Calculations on BaAg2Sn2 (space group I4/mmm) with GGA-PBE yield a cell volume per atom of 27.7 Å3/atom. In the lab, it shows a volume of 26.26 Å³/atom (diffraction). Calculations on MgTe grown at 1000 °C (anion share 0.95) with Li at a doping level of 10^17.62 cm⁻³ with our DFT code (r2SCAN) yield a log₁₀ of the hole density in cm⁻³ of 17.04, a log₁₀ solid solubility (cm⁻³) of 21.20 and a thermodynamic supersaturation of -1.05 eV. With HSE, we obtain for Cu2ZnSiSe4 (copper zinc silicon selenide) (space group Pnma) a calculated E_g (direct) of 1.71 eV. When Cu2ZnSiSe4 (wurtz-stannite, Pmn21) is measured, the smallest direct gap is 2.35 eV (300 K). Calculations on the K2ThP2 (0001) surface (space group P-3m1) with r2SCAN+rVV10 yield an ionization potential (IP) of 1.49 eV. With band alignment in G0W0 (on r2SCAN's bands), we obtain for a (10-11) slab of CdAs2O6 (cadmium metaarsenate) (space group P-31m) an IP (G0W0) of 9.84 eV and a one-shot GW electron affinity at the most stable facet of 4.94 eV. With our DFT code (r2SCAN, Freysoldt), we obtain for threefold F beside Sc in HfO2 at Δμ(O) = −2.8 eV a relaxation energy of the first added electron of 0.000 eV, a first-electron optical trap depth of 0.000 eV and a binding energy E_bind of 0.537 eV. Calculations on beta-zinc diphosphate with r²SCAN yield an E_ST (hole) of 0.65 eV and a STH level depth of 2.41 eV. With r2SCAN+rVV10, we obtain for the BaCS3 (100) surface (space group Pna2_1) an ionization potential (IP) of 4.75 eV. With r²SCAN, we obtain for MgMoZnB2 (space group P3m1) a magnetization M of 0.00 Bohr magnetons per atom. Calculations on 1.3 µm of GaP, doped to 1e16 cm⁻³ with GGA-PBEsol yield an energy relative to the constituent binaries of 0.0 meV per atom. With r2SCAN+rVV10, we obtain for the (001) surface of BaAgAs (space group P4/nmm) a work function Φ of 1.66 eV. With GGA-PBE, we obtain for CsNi2Sn6 (space group P4/mbm) a magnetization M of 0.00 Bohr magnetons per atom. Calculations on SiC: 4H-SiC with 2 N and 1 H added, and 3 C removed, in charge state +1, structure dc351b with our DFT code (PBEsol) yield an E − E_start of -0.02 eV. With r²SCAN, we obtain for ZnIn2Al2O7 (space group R3m) a calculated band gap E_g of 2.51 eV. With HSE, we obtain for α-gallium(II) telluride a calculated E_g (direct) of 1.70 eV. In experiments on GaTe (C2/m), the band gap is 1.8 eV (layered, 0 K). Calculations on rock-salt scandium monosulphide with r²SCAN yield an energy relative to competing phases of 16 meV per atom and a total density of states (TDOS) at E_F of 0.51 per eV per atom. With HSE06+D3, we obtain for CuAl2Te3Cl (space group Cm) a calculated E_g (direct) of 2.12 eV, a calculated density of 4.53 g/cm³ and an energy relative to competing phases of 75 meV per atom. With Quantum ESPRESSO (PBE, equivalent core), we obtain for the H-Si(O)(O)-CH2-Si-F surface dimer at ε = −1% a Si 2p chemical shift for the right-hand atom of 1.59 eV. Calculations on PrYThAl4 (space group Imm2) with r²SCAN (remark: 4f moments left out) yield a site magnetic moment (max.) of 0.15 Bohr magnetons, a μ_0M_s of 0.06 T, an absolute spin polarisation at the Fermi level of 38 % and an energy of the lowest non-ferromagnetic order relative to the ferromagnetic state of 20 meV per magnetic atom. Calculations on the In3SnCl5 (111) surface (space group Pc) with r2SCAN+rVV10 yield a surface energy of 0.18 J/m2. With r²SCAN, we obtain for Ce2O3 (cerous oxide) (space group P-3m1) a calculated density of 6.92 g/cm³, an energy relative to competing phases of 25 meV per atom and a cohesive energy of 6.92 eV atom⁻¹. As measured, it has a density of 6.86 g/cm³ (hexagonal, 298 K). With r2SCAN+rVV10, we obtain for RbPb2Br5 (space group I4/mcm) a magnetization M of 0.00 Bohr magnetons per atom. Calculations on KPdAs (space group P4/nmm) with r2SCAN+rVV10 yield a magnetization M of 0.00 Bohr magnetons per atom. With our DFT code (PBEsol), we obtain for Si: the Si(001) surface with 1 Br, 1 Cl, 1 Si and 1 H added, structure ca708f an E − E_start of -0.11 eV. With HSE (33% exact exchange) with PBEsol spin-orbit shift, we obtain for GaAs with 20% GaSb, doped with 10^18.16 cm⁻³ Be, grown at 400 °C with anion share 0.55 an acceptor ionization energy of 0.0185 eV. With the study of a defect (r2SCAN+rVV10, against HSE06's band edges), we obtain for a sulfur monovacancy in HfOS (hafnium oxysulfide) (space group P2_13) an E_form (mid-gap Fermi level, growth conditions favoring the defect) of 1.61 eV. Calculations on BaHf(BO3)2 (space group R-3) with GW (G₀W₀@r2SCAN) yield a calculated band gap E_g of 7.74 eV. With learned potential, on a structure that it relaxed and DFT didn't, we obtain for the VCr4Ge3 (100) surface (space group I4/mcm) a machine-learning force field (MLFF) adsorption energy ΔE_ads of H at a geometry relaxed only with the MLFF of -0.25 eV, a machine-learning force field (MLFF) adsorption energy ΔE_ads of N at a geometry relaxed only with the MLFF of 0.53 eV and a hydrogen adsorption energy minus nitrogen adsorption energy from a machine-learning force field (MLFF), on an MLFF-optimised structure not optimised by DFT of -0.78 eV. Calculations on Pb2Al2O5 (space group Ima2) with HSE yield a calculated band gap E_g of 1.66 eV. Calculations on Cs2LiScBr6 (space group Fm-3m) with HSE yield a calculated band gap E_g of 4.38 eV. Calculations on WSe2 grown at 950 °C (anion share 0.6) with Ta at a doping level of 10^20.6 cm⁻³ with HSE06 defect energies with mass action (remark: in holes, at the solubility limit) yield a log10 doping limit (cm⁻³) of 20.88. With r2SCAN+rVV10, we obtain for Cs2TiO3 (cesium metatitanate) (space group Cmcm) a cell volume per atom of 22.9 Å3/atom.